{"formula": "Sr₆CaSn(BO₃)₆", "sg": "R3̄", "xc": "r²SCANh", "remark": "without LO-TO splitting", "highest zone-center phonon [cm⁻¹]": 1364}
{"formula": "cubic AlAs", "xc": "HSEsol", "remark": "without LO-TO splitting", "highest zone-center phonon [cm⁻¹]": 365, "experiment": "highest zone-centre phonon = 363 cm⁻¹ (zinc blende, Raman)"}